Simulation summary

According to DFT-PBE, NbNiGe2Si2 (C2) (at 20 GPa) has a calculated electronic band gap of 0.00 eV.
At the GW (G₀W₀@LDA) level, CsCl-type cesium bromide shows a calculated electronic band gap of 6.35 eV. Experimentally, CsBr (Pm-3m) has a band gap of 7.3 eV.
At the DFT (r2SCAN) level, KCoHfF7 (Cmcm, orthorhombic) shows a total magnetic moment per atom of 0.30 μB per atom.
According to r²SCAN+D4, willemite-II silicon nitride (I-43d, cubic) has a calculated minimum direct energy gap of 4.941 eV. Measurements on Si3N4 (c (cubic), Fd-3m) find a band gap of 4.8 eV.
According to DFT-PBE, TiSiC2 (P6_3mc, hexagonal) has a bulk modulus of 180 GPa.
According to PET-OMat-S (machine-learned potential), PbGeC2 (P-4m2, tetragonal) (+2% uniaxial deformation along [110]) (remark: without LO-TO splitting) has a highest phonon wavenumber at q = 0 (without LO–TO splitting) of 609 cm⁻¹.
At the GW (G₀W₀@PBE) level, rock-salt zinc oxide (Fm-3m, cubic) shows a calculated electronic band gap of 1.85 eV. Experiment gives ZnO (P63mc) a band gap of 3.3 eV (298 K).
At the PET-OMat-S (machine-learned potential) level, CuPt-ordered Ga2PAs (R3m) (-0.75% biaxial strain in the (11-20) plane) (remark: without LO-TO splitting) shows a highest phonon wavenumber at q = 0 (without LO–TO splitting) of 342 cm⁻¹.
According to DFT-PBEsol, In4PAs2Sb (Pmm2, orthorhombic) ((001) in-plane biaxial strain of -1.2%) has a lattice constant a of 4.289 angstrom, a length of lattice vector b of 8.613 angstrom, a c of 6.208 angstrom, a density of 5.517 g/cm³, a mean nearest-neighbour distance of 2.608 angstrom and a shortest In–neighbor distance in the first coordination shell of 2.544 angstrom.
At the HSE06@PBE level, Ge2SSe (P21/m) (+3.6% biaxial strain in the (001) plane) shows a calculated electronic band gap of 1.63 eV. In the lab, unstrained Ge2SSe (alloy, Pnma) shows a band gap of 1.38 eV (polarised absorption and photoreflectance).
According to DFT-PBE, Ag3Pd3Sn2 (Pmm2, orthorhombic) has a ΔH_f of -0.23 eV atom⁻¹.
According to PW91, a sheet of BiI3 (remark: without LO-TO splitting) has a highest phonon wavenumber at q = 0 (without LO–TO splitting) of 148 cm⁻¹.